Computed values

Within DFT (PBEsol), tetragonal lanthanum dicarbide is found to have a density of states within about 0.4 eV of the Fermi level of 0.322 states/eV per atom.
Within DFT (LDA), neutral Ti_Hf in trigonal HfZrTiN₃ (space group P3m1, #156) (24-atom simulation cell) is found to have a density of states within about 0.4 eV of the Fermi level of 0.372 states/eV per atom.
Within r2SCAN+D3(BJ), P_S (site 3 of 4) in orthorhombic NbMo₃S₈ (space group Pmm2, #25) (doped with 12.5% phosphorus) (remark: doubtful) is found to have a density of states within about 0.4 eV of the Fermi level of 0.379 states/eV per atom.
Within GFN1-xTB (tight binding), B_Se (3-fold site) in Chevrel-phase Mo₆InSe₈ (1 in every 16 substituted) is found to have a density of states within about 0.4 eV of the Fermi level of 0.721 states/eV per atom.
Within DFT (PBE), Ag_Co in half-Heusler MnCoSb (space group F4̄3m, #216) (1 in every 8 substituted) is found to have a density of states within about 0.4 eV of the Fermi level of 0.593 states/eV per atom, a net spin moment of the cell of 26.23 μB and a largest spin moment on one atom of 3.428 μB.
Ga_Al (site 2 of 5) in trigonal ordered W₀.₅Mo₀.₅Al₅ (space group P312, #149) (1 in every 30 substituted) was studied in DFT (PBE), where its density of states within about 0.4 eV of the Fermi level equals 0.193 states/eV per atom.
Within DFT (r2SCAN), Pb_Sn (site 1 of 2) in monoclinic Ag₅CuSn₂ (space group Pm, #6) (doped with 12.5% lead) is found to have a density of states within about 0.4 eV of the Fermi level of 0.252 states/eV per atom.
nickel was studied in DFT (PBEsol), where its density of states within about 0.4 eV of the Fermi level equals 1.522 states/eV per atom, its spin polarisation near the Fermi level equals -66.33 %, its largest spin moment on one atom equals 0.636 μB, its Drude plasma energy (mean over directions) equals 7.206 eV and its resistivity times mean free path, ρλ (mean over directions) equals 3.906 10⁻¹⁶ Ω m². Experimentally, it has an ordered moment of 0.6 μB (for Ni, reduced to saturation at 0 K) and a plasma energy of 4.88 eV (Drude fit by eye to infrared optical constants). Experimentally, Ni (Fm-3m) has a product of resistivity and mean free path of 18.3 10⁻¹⁶ Ω m² (film, 295 K, by Fuchs' model, Fuchs-Sondheimer fit of resistivity against thickness).